BaNiO3-type barium titanium selenide (+2% uniaxial strain parallel to [0001]) was studied in DFT (PBEsol), where its volume equals 25.0 A^3/atom. KPbTa2O6 (Fm-3m) (-1% uniaxial strain along [110]) was studied in DFT (r2SCAN), where its volume equals 13.0 A^3/atom. lead telluride (#194) (+1% uniaxial strain parallel to [0001]) was studied in MACE-MPA-0 (machine-learned potential), where its volume equals 35.9 A^3/atom. Measurements on unstrained PbTe (Fm-3m) find a volume of 33.73 Å³/atom (diffraction). Within DFT (PBEsol), calcium metavanadate (#12) is found to have a volume of 14.5 A^3/atom. strontium nitride (#167) was studied in r2SCANh, where its volume equals 22.5 A^3/atom. Within SevenNet-l3i5 (machine-learned potential), cubic SrTiO3 (Pm-3m) (+2.4% biaxial strain in the (111) plane) is found to have a volume of 12.7 A^3/atom. In the lab, unstrained SrTiO3 (Pm-3m) shows a volume of 11.85 Å³/atom (diffraction). Within DFT (PBEsol), Mg2FeH6 (Fm-3m) is found to have a volume of 7.1 A^3/atom. In the lab, it shows a volume of 7.38 Å³/atom (diffraction). Within DFT (r2SCAN), Ti2VTe4 (P-1) (+0.8% biaxial strain in the (001) plane) (remark: doubtful) is found to have a volume of 25.3 A^3/atom.